Simulation summary

Experimentally, PbSb2O6 (P-31m) has a volume of 14.54 Å³/atom (diffraction). PbSb2O6 [P-31m] was studied in DFT (PBE), where its mean atomic volume equals 15.2 Å3/atom.

K2RbScCl6 [Fm-3m] was studied in DFT (PBE), where its calculated energy band gap equals 4.09 eV.

In6P4SbAs [Cm] was studied in r2SCAN meta-GGA, where its calculated lowest direct band-gap energy E_dir equals 0.452 eV.

Sr2HfSnO6 (strontium hafnium tin oxide) [I4/m] (-1% (001) biaxial strain) was studied in DFT (PBEsol), where its cell parameter a equals 5.645 Å, its c-axis lattice parameter equals 8.283 Å, its mass density equals 7.152 g/cm^3, its mean NN distance equals 2.154 Å, its shortest Sr nearest-neighbour distance equals 2.582 Å and its distance from strontium to the furthest atom in its first coordination sphere equals 2.822 Å.

L11 PtCu [R-3m] was studied in MS2, where its formation enthalpy equals -0.15 eV/atom.

Within DFT-LDA, TaNbSe5 (tantalum niobium selenide) [Cm] (remark: doubtful) is found to have a CBM effective mass of 0.84 mₑ.

Gd2YO2 (gadolinium yttrium oxide) [I4/mmm] was studied in MACE-MPA-0 (machine-learned potential) (remark: without LO-TO splitting), where its top zone-centre optical mode equals 473 1/cm.

Experiment gives ZnSiN2 (Pna21) a refractive index of 2.205 (film, at 676.4 nm, along c, TE max guided mode, assumed to be n_z). Within DFT (PBEsol), orthorhombic zinc silicon nitride [Pna2_1] is found to have a lowest optical-branch frequency at the BZ center (negative for an imaginary mode) of 139.9 1/cm, an average ε∞ of 5.161 and a polarization-averaged long-wavelength refractive index of 2.272.